Computed values

[revTPSS] ZnAl2Te4 [P-42m, #111] (remark: doubtful: it includes the strain energy of another functional's geometry): formation energy from the elements = -0.41 eV per atom
[r²SCAN] WZrO4 [Imm2, #44], at the lattice parameters of WMoO4: electronic DOS in a window of about ±0.2 eV centered on the Fermi energy = 0.262 states/eV per atom
[GGA-PBEsol] Au5Ag [Cmmm, #65], +1% [010] uniaxial strain, lateral dimensions fixed: electronic DOS in a window of about ±0.2 eV centered on the Fermi energy = 0.277 states/eV per atom, E_strain = 0.927 meV/atom, applied uniaxial stress (σ > 0 for tension) = 1.861 GPa
[r²SCAN] CaGeF6 [Fm-3m]: lowest Γ-point phonon frequency excluding acoustic modes (imaginary reported as negative) = -35.25 cm⁻¹, mean electronic dielectric constant ε∞ = 1.840, static refractive index n(0) averaged over directions = 1.357, extraordinary minus ordinary refractive index = 0.000
[GGA-PBEsol] K2SrPb2Se4 [C2/m, #12]: electron effective mass = 0.27 m_e
[GGA-PBEsol] Au2SiS3 [Cc]: static dielectric constant κ = 11.7
[PET-OMAD-S (machine-learned potential)] VIr2Rh [P4/mmm], -2% biaxial strain in the (110) plane: lowest Γ-point phonon frequency excluding acoustic modes (imaginary reported as negative) = 122.0 cm⁻¹
[BEEF-vdW] KRhTe2 [R-3m]: lowest Γ-point phonon frequency excluding acoustic modes (imaginary reported as negative) = 83.49 cm⁻¹
[GGA-PBEsol] Nb2V3Fe [R-3m, #166] (remark: without LO-TO splitting): highest phonon wavenumber at q = 0 (without LO–TO splitting) = 408 cm⁻¹
[GGA-PBEsol] Mg2SiGeO6 [C2/m] (remark: doubtful: two programs disagree under PBEsol): harmonic average of the effective mass of holes over crystal directions = 2.587 m_e
[HSE] ZnAl2O4 spinel [Fd-3m], -2.25% uniaxial strain along [111], other dimensions held: calculated smallest valence-to-conduction band gap at the same k-point = 6.052 eV
[GGA-PBEsol] InAl3P2SbAs [Cm, #8]: hardness (Vickers, empirical estimate) = 5.279 GPa, polycrystalline longitudinal sound velocity = 5.444 km s⁻¹, polycrystalline shear wave velocity = 2.995 km s⁻¹, ΘD (elastic) = 343.6 K
[r²SCAN] CdZn4Se2Te3 [R3m, #160]: harmonic average of the effective mass of holes over crystal directions = 0.244 m_e
[HSE] Ta5Pt [C2/m, #12]: calculated band-gap energy = 0.00 eV
[r²SCAN] Ta2NbAsB2 [Amm2, #38], at the lattice parameters of Ta2NbAsP2: average nearest-neighbor distance ⟨dNN⟩ = 2.452 angstrom, mean distance d_avg of the 6 nearest atoms from the B site = 2.501 angstrom
[GGA-PBEsol] HfMo2TiN2 [Pm, #6], at the lattice parameters of HfZr2TiN2: electron-phonon mass enhancement parameter λ = 0.832, electron MFP at 300 K = 1.720 nm
[GGA-PBEsol] CsKBe2Br6 [Cm], +1.5% biaxial strain in the (100) plane: mean electronic dielectric constant ε∞ = 2.935, static refractive index n(0) averaged over directions = 1.713
[PBE0] Hg2CdZnO4 [I-42m]: mean atomic volume = 15.7 Å³/atom
[r²SCAN] SrBaNI [P-3m1, #164]: density ρ = 5.162 g/cm3, average nearest-neighbor distance ⟨dNN⟩ = 2.926 angstrom, a-axis lattice constant = 4.103 angstrom, c lattice constant = 16.14 angstrom, mean distance d_avg of the 3 nearest atoms from the Ba site = 2.788 angstrom
[MACE-MPA-0 (machine-learned potential)] MgCd3Te4 [P3m1, #156], +2% [1-100] uniaxial strain, lateral dimensions fixed: lowest Γ-point phonon frequency excluding acoustic modes (imaginary reported as negative) = 24.45 cm⁻¹
[r²SCAN] Hf2Si [I4/mcm, #140], -1% axial strain in the [110] direction: calculated band-gap energy = 0.00 eV
[PET-OMAD-S (machine-learned potential)] CsK3Cl4 [Cmmm], +4.5% biaxial strain in the (010) plane (remark: without LO-TO splitting): highest phonon wavenumber at q = 0 (without LO–TO splitting) = 162 cm⁻¹
[PBEsol+DMFT] B2 NiMn, +3% axial strain in the [001] direction: calculated band-gap energy = 0.00 eV; vs experiment: unstrained NiMn (L1_0, P4/mmm): band gap = 0 eV (a metal, no gap)
[HSE12s] BaTaN3 [Cmcm, #63]: calculated band-gap energy = 0.97 eV
[DFT-LDA] Ta5NbC6 [P-62m, #189] (remark: doubtful: it includes the strain energy of another functional's geometry): formation energy from the elements = -0.14 eV per atom
[r²SCAN] CaLa3Fe4C4 [I4mm]: formation energy from the elements = -0.07 eV per atom
[GGA-PBEsol] Ga3B2P3Sb2 [R3m, #160], +0.5% isotropic strain within the (0001) plane: mean atomic volume = 19.4 Å³/atom
[GGA-PBEsol] InGa2Sb2P [Cmc21, #36]: polycrystalline shear modulus in the Voigt-Reuss-Hill approximation = 29.86 GPa, Young's modulus E in the Hill approximation = 75.88 GPa, highest Γ-point phonon frequency of the simulation cell = 341.5 cm⁻¹, E_mix (ref. InGa2P3 and InGa2Sb3, both Cmc21) = 36.97 meV/atom, polycrystalline Poisson's ratio ν (Hill average) = 0.270, hardness (Vickers, empirical estimate) = 4.509 GPa
[HSE] hexagonal Gd2O3 [P-3m1], +1.12% shear strain between [1-100] and [0001] (remark: without LO-TO splitting): highest phonon wavenumber at q = 0 (without LO–TO splitting) = 479 cm⁻¹; vs experiment: unstrained Gd2O3 (Ia-3): highest zone-centre phonon = 569 cm⁻¹ (powder, Raman)
[M05] AuCoO2 [R-3m, #166]: calculated band-gap energy = 2.20 eV
[HSE] B5PAs3Sb [R3m]: calculated smallest valence-to-conduction band gap at the same k-point = 2.335 eV
[r²SCAN] RhSc3S6 [R-3, #148]: mean atomic volume = 19.8 Å³/atom